Calculated properties

Task: estimate the vdW-DF-cx result for tetragonal AlAsO₄ (I4₁/amd, no. 141).
Answer: volume 10.2 Å³ per atom
When AlAsO4 (P3121) is measured, the volume is 13.68 Å³/atom (diffraction).